Pd in #225, biaxially strained by -3% in the (110) plane / GFN1-xTB (tight binding) / volume per atom: 15.6 Å³/atom [experiment: unstrained Pd (Fm-3m): volume = 14.75 Å³/atom (diffraction)]
Hf2TiSe4Te2 in #156, biaxially strained by +1.6% in the (0001) plane / r2SCAN+D3(BJ) / E(ε) − E(0): 4.961 meV/atom / direction-averaged in-plane stress σip (positive for tension): 1.895 GPa